{"formula": "Li4NaF5", "sg": "I4/mmm, #139", "case": "zinc substitutional on lithium (site 1 of 2), site fraction 1/20", "xc": "PBEsol", "total magnetic moment per cell [Bohr magnetons]": 1, "largest local spin magnetic moment μ_spin [Bohr magnetons]": 0.170}
{"formula": "Hf2S3Se", "sg": "P3m1", "xc": "PBE", "remark": "doubtful", "density of states within about 0.4 eV of the Fermi energy [states/eV per atom]": 0.191}
{"formula": "Lu2CdS4", "sg": "I4_1/amd, #141", "case": "thallium substitutional on cadmium, site fraction 1/4", "experiment": "undoped Lu2CdS4 (Fd-3m): band gap 2.5 eV (powder, 300 K, optical)", "xc": "PBE", "theoretical widest DOS gap near the Fermi level EF [eV]": 0.408, "theoretical HOMO-LUMO energy gap ΔEHL [eV]": 0.000}
{"formula": "strontiofluorite (strontium fluoride)", "case": "(111) face, 6.6 Å thin film", "xc": "WC", "theoretical electronic band gap [eV]": 6.54}
{"formula": "Te8S(100)", "sg": "C2, #5", "case": "11.0 Å thin film", "xc": "PBEsol", "remark": "doubtful: the k-points may have missed a band edge, or a crossing of bands", "IP [eV]": 4.81}
{"formula": "NbWS4", "sg": "P-6m2, #187", "case": "antimony substitutional on sulfur (next to 3 Nb), dopant: Sb, 25%", "xc": "PBE+D3(BJ)", "lattice parameter a [Å]": 3.171, "cell parameter along the c axis [Å]": 13.06, "⟨d⟩ from the doped site to its 3 NNs [Å]": 2.992, "ΔV_atom/V_atom [%]": 5.367}
{"formula": "Li3Al2GaO6(010)", "sg": "C2/m, #12", "case": "12.8 Å thin film", "xc": "PBEsol", "IP [eV]": 6.02}
{"formula": "delafossite PdCoO2(10-10)", "case": "5.0 Å thin film", "xc": "r2SCAN", "surface energy γ [J m⁻²]": 2.14}
{"formula": "GeSi3O8", "sg": "P-4, #81", "case": "gallium substitutional on silicon (site 1 of 2), site fraction 1/6", "xc": "PBEsol", "total magnetic moment per cell [Bohr magnetons]": 1, "largest local spin magnetic moment μ_spin [Bohr magnetons]": 0.366}
{"formula": "α-AlF3", "sg": "R-3c", "case": "Cd substituting for Al, 1 in 8", "xc": "r2SCAN", "total magnetic moment per cell [Bohr magnetons]": 1, "largest local spin magnetic moment μ_spin [Bohr magnetons]": 0.184}
{"formula": "Na9SbP2", "sg": "Immm", "xc": "revPBE+D3", "cell volume per atom [Å³ per atom]": 22.9}
{"formula": "TiSiC2", "sg": "P6_3mc, #186", "case": "bismuth substitutional on titanium, dopant: Bi, 25%", "xc": "PBE", "lattice parameter a [Å]": 3.241, "cell parameter along the c axis [Å]": 11.42, "⟨d⟩ from the doped site to its 4 NNs [Å]": 2.475, "ΔV_atom/V_atom [%]": 9.706}
{"formula": "B27 titanium monosilicide(100)", "case": "6.5 Å thin film", "xc": "PBE", "work function Φ [eV]": 2.97}
{"formula": "WMo(010)", "sg": "Cmmm, #65", "case": "4.5 Å thin film", "xc": "PBEsol", "density of states within about 0.2 eV of the Fermi energy [states/eV per atom]": 1.007}
{"formula": "WS2", "case": "Se substituting for S in a sheet, 1 in 24", "xc": "PBE", "remark": "doubtful", "IP [eV]": 5.65}
{"formula": "α-hafnium nitride bromide", "case": "sheet, 3-layer", "xc": "rVV10", "theoretical smallest direct gap [eV]": 2.177}
{"formula": "GeSi3(11-20)", "sg": "R3m, #160", "case": "H-terminated 9.7 Å slab", "xc": "PBEsol", "E_vac − E_CBM [eV]": 3.65}
{"formula": "Cs4I3Br", "sg": "Im-3m, #229", "xc": "PBE", "cell volume per atom [Å³ per atom]": 49.0}
{"formula": "GeSi9", "sg": "Cm", "case": "neutral Si vacancy (site 2 of 9), 30-atom cell", "xc": "r2SCAN", "average outward displacement of the defect's nearest neighbors [Å]": -0.119, "largest displacement magnitude among host-lattice atoms [Å]": 0.153}
{"formula": "AgLiCl2(10-10)", "sg": "R-3m, #166", "case": "7.5 Å thin film", "xc": "LDA", "IP [eV]": 6.57}
{"formula": "ZnAl", "sg": "R-3m, #166", "xc": "SevenNet-l3i5 (machine-learned potential)", "remark": "doubtful: it relaxed to a cell whose proportions differ from the given one's by over 8%", "cell volume per atom [Å³ per atom]": 15.9}
{"formula": "MoAl5(10-10)", "sg": "P6_322, #182", "case": "4.3 Å thin film", "xc": "PBE", "surface energy γ [J m⁻²]": 1.82}
{"formula": "MnZn(110)", "sg": "Pm-3m, #221", "case": "6.2 Å thin film", "xc": "PBEsol", "density of states within about 0.2 eV of the Fermi energy [states/eV per atom]": 0.876, "near-EF spin polarization [%]": -55.64, "largest local spin magnetic moment μ_spin [Bohr magnetons]": 3.390}
{"formula": "TaNi3", "sg": "Pmmn", "case": "(100) surface, 8.4 Å film", "xc": "EAM (force field)", "surface energy γ [J m⁻²]": 2.09}
{"formula": "InGa2P3(010)", "sg": "Imm2, #44", "case": "11.8 Å thin film", "xc": "optB88-vdW", "IP [eV]": 5.29}
{"formula": "InGaBi2(001)", "sg": "P-4m2, #115", "case": "14.3 Å thin film", "xc": "PBEsol", "surface energy γ [J m⁻²]": 0.29}
{"formula": "Cs2AgAlCl6", "sg": "Fm-3m", "case": "neutral Cs vacancy, 40-atom cell", "xc": "PBEsol", "average outward displacement of the defect's nearest neighbors [Å]": 0.045, "largest displacement magnitude among host-lattice atoms [Å]": 0.077}
{"formula": "Nb4S2Te5Se", "case": "sheet", "xc": "optB86b-vdW", "remark": "doubtful", "work function Φ [eV]": 5.18}
{"formula": "AlBN2(11-20)", "sg": "P3m1, #156", "case": "5.7 Å thin film", "xc": "LAK", "theoretical electronic band gap [eV]": 2.75}
{"formula": "Ti2AlSi3", "sg": "Amm2, #38", "xc": "PBE", "theoretical electronic band gap [eV]": 0.00}
{"formula": "hafnium titanate(100)", "sg": "I-4m2, #119", "case": "7.8 Å thin film", "xc": "PBE+U", "IP [eV]": 6.63}
{"formula": "ScCoTe(110)", "sg": "F-43m, #216", "case": "4.2 Å thin film", "xc": "PET-OMat-S (machine-learned potential)", "surface energy γ [J m⁻²]": 1.04}